First-principles data

r2SCAN predicts that hexagonal V4SnC2S in P-6m2, #187 has an average Bader volume of V of 9.0 Å^3, an average Bader volume of Sn of 23.3 Å^3, an average Bader volume of C of 11.4 Å^3 and an average Bader volume of S of 16.9 Å^3. HSE06 predicts that hexagonal ordered W0.75Mo0.25S2 in P-6m2, #187 has a calculated lowest direct bandgap of 1.87 eV, a calculated E_g (with SOC) of 1.28 eV and a calculated minimum direct band gap with spin-orbit coupling of 1.65 eV. In experiments on W0.75Mo0.25S2 (alloy, P63/mmc), the optical gap is 1.9 eV (1 layer, reflectance contrast at room temperature) and the band gap is 2.27 eV (1 layer, 300 K, scanning tunnelling spectroscopy). r2SCAN+U+rVV10 predicts that cubic Fr2MoCl6 (francium molybdenum chloride) in Fm-3m, #225 has a V_zz(Cl) of 11.5 ×10²¹ V/m², an asymmetry parameter η of the Cl EFG tensor of 0.36, a magnitude of e²qQ/h at the Cl site of 22.8 MHz and a maximum chlorine nuclear quadrupole resonance (NQR) frequency of 11.6 MHz. r2SCAN predicts that triclinic K2LiIF6 in P-1, #2 has a volume of 17.5 Å3/atom. r2SCAN+U predicts that monoclinic Nb3MoO8 (niobium molybdenum oxide) in Cm, #8 has a formation energy per atom of -2.65 eV/atom. r2SCAN predicts that tetragonal intermetallic Mn2Ni9In in P4/mmm, #123 has an average Bader volume of Mn of 10.1 Å^3, an average Bader volume of Ni of 11.8 Å^3 and an average Bader volume of In of 13.9 Å^3. r2SCAN gives monoclinic Ni3PdGe4 (nickel palladium germanide) in Pm, #6 an unscreened intraband plasma energy of 4.92 eV, a lowest principal unscreened plasma frequency of 4.33 eV, a lowest plasmon excitation energy of 18.52 eV, a percentage of solar radiation absorbed by an opaque slab of 43 %, a visible light transmittance of a 10 nm film of 21 % and a spectral extent of optical hyperbolicity of 0.00 eV. r2SCAN predicts that Ca3La3Sn4 in Amm2 has a d ln M/d ln V of 2.24 and a K of 46.9 GPa. r2SCAN predicts that trigonal ZrNbSnC (zirconium niobium tin carbide) in P-3m1, #164 has a magnitude of e²qQ/h at the Nb site of 6.65 MHz, a maximum niobium nuclear quadrupole resonance (NQR) frequency of 1.11 MHz, a V_zz(Sn) of -28.0 ×10²¹ V/m² and an asymmetry parameter η of the Sn EFG tensor of 0.00. r2SCAN predicts that NiAs-type BaO in P63/mmc has a shear modulus of 29.7 GPa, an elastic modulus of 78.7 GPa, a Poisson's ratio σ of 0.32, a crystallographic density D_x of 6.20 g/cc, a K of 74.3 GPa and a universal anisotropy of 0.82. As measured, BaO (Fm-3m) has a shear modulus of 35.4 GPa, a Poisson's ratio of 0.297 (isotropic average of measured elastic constants) and a bulk modulus of 74.06 GPa (298 K, isothermal). As measured, BaO (halite, Fm-3m) has a density of 6.09 g/cm³ (calculated from molar volume). r2SCAN gives orthorhombic intermetallic Au2Zn3Ga in Pmc21, #26 an imaginary part of the dielectric constant due to interband transitions at 0.5 eV of 195, an imaginary part of the dielectric constant due to interband transitions at 0.75 eV of 114, an imaginary part of the dielectric constant due to interband transitions at 1 eV of 64, an imaginary part of the dielectric constant due to interband transitions at 1.25 eV of 41, an imaginary part of the dielectric constant due to interband transitions at 1.5 eV of 31 and an imaginary part of the dielectric constant due to interband transitions at 2 eV of 20. r2SCAN predicts that rhombohedral intermetallic Sc4Pt3Au in R-3m, #166 has an unscreened intraband plasma energy of 5.49 eV, a lowest principal unscreened plasma frequency of 5.41 eV, a lowest plasmon excitation energy of 11.91 eV, a localized surface plasmon resonance quality factor −ε_1/ε_2 at 633 nm of 1.0, a percentage of solar radiation absorbed by an opaque slab of 35 % and a visible light transmittance of a 10 nm film of 59 %.